Calculated properties

V₃NbTa₂ (space group R3̄m) by DFT (LDA) (remark: doubtful: it includes the strain energy of another functional's geometry) -> energy of formation 0.00 eV per atom
AgPtPd2 (space group P4/mmm) by DFT (r2SCAN) -> Drude plasma energy (mean over directions) 6.475 eV, Drude plasma energy (in the basal plane) 6.158 eV, Drude plasma energy (along c) 7.065 eV, resistivity times mean free path, ρλ (mean over directions) 7.139 10⁻¹⁶ Ω m², resistivity times mean free path, ρλ (in the basal plane) 7.860 10⁻¹⁶ Ω m², resistivity times mean free path, ρλ (along c) 6.033 10⁻¹⁶ Ω m²
InAl3N2As2 (space group P3m1), +0.5% biaxial strain in the (11-20) plane by vdW-DF2 -> density of states within about 0.2 eV of the Fermi level 0.089 states/eV per atom, energy relative to the unstrained cell 0.333 meV/atom, mean in-plane stress, positive in tension 0.626 GPa
NbLaO₄ (space group I4₁/a), +3% uniaxial deformation along [001], cell otherwise fixed by DFT (PBEsol) -> static permittivity 17.9 [lab value: unstrained NbLaO4 (C2/c): static permittivity 20 (ceramic, at microwave frequency)]
CaO2 (space group C2/c) by BEEF-vdW -> volume 13.4 Å³ per atom
NbHf₃CN₃ (space group Immm) by DFT (PBEsol) -> lowest optical phonon at the zone centre (negative if imaginary) 116.3 cm⁻¹, electron-phonon coupling constant λ 0.706, electrons' mean free path at 300 K 5.146 nm
BiAg₄K₂As (space group Pmm2) by optPBE-vdW -> computed band gap 0.00 eV
GaCdIr₂ (space group P4/mmm) by DFT (PBEsol) -> bulk modulus 209 GPa
LiRbI₂ (space group Cmcm) by r2SCAN+D3(BJ) -> energy of formation -1.75 eV per atom
VO₂(R), at p = 10 GPa by SevenNet-l3i5 (machine-learned potential) -> volume 9.9 Å³ per atom [lab value: VO2 (P42/mnm) at ambient pressure: volume 9.77 Å³/atom (diffraction)]
Ga2PAs (space group P3m1), +1% biaxial strain in the (0001) plane by r2SCANh -> computed smallest direct gap 1.623 eV [lab value: GaP0.5As0.5 (alloy, F-43m): smallest direct gap 2.04 eV (polycrystal, 1e+17 carriers per cm³, 300 K, electroreflectance)]
Zn₄Mn₂MgO₇ (space group R3m) by MACE-MPA-0 (machine-learned potential) (remark: not the ground state) -> shear modulus (Hill average) 34.40 GPa, Young's modulus (Hill average) 94.07 GPa, elastic constant C11 184.0 GPa, elastic constant C12 93.45 GPa, elastic constant C13 80.39 GPa, elastic constant C33 187.8 GPa
hexagonal Sb₂Te, +2% isotropic strain within the (0001) plane by r2SCAN+D3(BJ) -> strain normal to the (0001) plane -2.513 %
CuRuRhTa (space group F4̄3m) by PET-OMat-S (machine-learned potential) -> lowest optical phonon at the zone centre (negative if imaginary) 136.4 cm⁻¹
OsBa₂H₆ (space group Fm3̄m) by DFT (PBEsol) -> mean electronic relative permittivity 4.628, long-wavelength refractive index (mean over directions) 2.151, birefringence (extraordinary less ordinary index) 0.000
NiIrLa (space group Imma) by MACE-MPA-0 (machine-learned potential) -> bulk modulus 136 GPa
ZnBaOSe (space group Cmcm) by DFT (PBEsol) -> hole mass (harmonic mean over directions) 0.527 m_e, shear modulus (Hill average) 34.65 GPa, Young's modulus (Hill average) 87.13 GPa, Poisson's ratio (Hill average) 0.257, longitudinal speed of sound in a polycrystal 4.167 km/s
ZrHfS₃Se (space group Cm) by rVV10 -> lowest optical phonon at the zone centre (negative if imaginary) 57.42 cm⁻¹
V10InGa (space group C2/m), -1% biaxial strain in the (100) plane by DFT (r2SCAN) -> lowest optical phonon at the zone centre (negative if imaginary) 87.20 cm⁻¹
NiPdFe (space group I4mm) by EAM (force field) -> shear modulus (Hill average) 40.50 GPa, Young's modulus (Hill average) 111.4 GPa, elastic constant C11 223.6 GPa, elastic constant C12 96.94 GPa, elastic constant C13 143.2 GPa, elastic constant C33 146.9 GPa
Hg3ZnSeTe3 (space group Cm) by PET-OMat-S (machine-learned potential) -> highest zone-centre vibration of the computed cell 172.2 cm⁻¹
AuRaSeF (space group P4/nmm), -0.5% isotropic strain within the (110) plane by DFT (r2SCAN) (remark: without LO-TO splitting) -> top optical phonon 248 cm⁻¹
NaRbCsP (space group P6₃mc) by rSCAN -> energy of mixing from Rb2NaP and Cs2NaP in the P63/mmc structure 7.394 meV/atom
InS (space group Pnnm), +1% isotropic strain within the (001) plane by r2SCAN+D3(BJ) -> energy relative to the unstrained cell 1.427 meV/atom, mean in-plane stress, positive in tension 0.936 GPa